Simulation summary

t-Te by vdW-DF2 (remark: doubtful: it relaxed to a cell whose proportions differ from the given one's by over 8%; without LO-TO splitting) => highest zone-center phonon frequency 117 cm⁻¹ [observed: highest zone-centre phonon = 141 cm⁻¹ (Raman at room temperature)]
RuLaBa2O6 (space group P-1, No. 2) by vdW-DF-cx => largest spin moment on one atom 1.883 μB [observed: ordered moment = 1.96 μB (powder, for Ru, neutron diffraction)]
FePrS3 (space group Pm-3m, No. 221) by PET-OMat-S (machine-learned potential) => lowest optical phonon at the zone centre (negative if imaginary) -133.8 cm⁻¹
SnSi5 (space group Imm2), -1% biaxial strain in the (001) plane by PET-OMAD-S (machine-learned potential) => energy relative to the unstrained cell 1.623 meV/atom, mean in-plane stress, positive in tension -1.196 GPa
ZrSc2CaO6 (space group R32, No. 155) by DFT-PBEsol => hole mass (harmonic mean over directions) 0.789 m_e
ordered Ga0.5Al0.5P0.5Sb0.5 (space group R3m, No. 160) by PET-OMat-S+D3(BJ) (machine-learned potential) => lowest optical phonon at the zone centre (negative if imaginary) 62.73 cm⁻¹
Sr2TiNbO6 (space group P4/mmm) by SCAN => density of states within about 0.2 eV of the Fermi level 0.204 states/eV per atom
La6ZnSiC2 (space group P4/mmm) by DFT-PBEsol => volume 26.3 Å³ per atom
normal spinel SnMg2O4 by HSE03 => calculated smallest direct gap 3.437 eV
SnBeAs2 (space group R3m, No. 160) by PET-MAD-S 1.6 (machine-learned potential) => elastic constant C44 34.33 GPa
ZrAl2 (space group Fd-3m) by PET-OMat-S (machine-learned potential) => shear modulus (Hill average) 84.32 GPa, Young's modulus (Hill average) 201.5 GPa, elastic constant C11 231.2 GPa, elastic constant C12 49.48 GPa, elastic constant C44 80.23 GPa, Poisson's ratio (Hill average) 0.195
CaCdF4 (space group Cmmm, No. 65) by PET-MAD-S 1.6 (machine-learned potential) => formation energy -3.32 eV per atom
SnVS4 (space group P3m1, No. 156) by PBE+D3(BJ) => formation energy -0.67 eV per atom
Ti2SrPbO6 (space group Fm-3m, No. 225), in the BaSrTi2O6 lattice by DFT-PBEsol => calculated band gap 1.86 eV [observed: Pb0.5Sr0.5TiO3 (alloy): optical gap = 3.55 eV (film)]
NiSiSb (space group Pbca, No. 61) by DFT-PBE => formation energy -0.19 eV per atom
NbVSe4 (space group P-6m2, No. 187), biaxially strained by +1.6% in the (0001) plane by vdW-DF-cx => density of states within about 0.2 eV of the Fermi level 0.595 states/eV per atom, spin polarisation near the Fermi level -10.31 %, largest spin moment on one atom 0.915 μB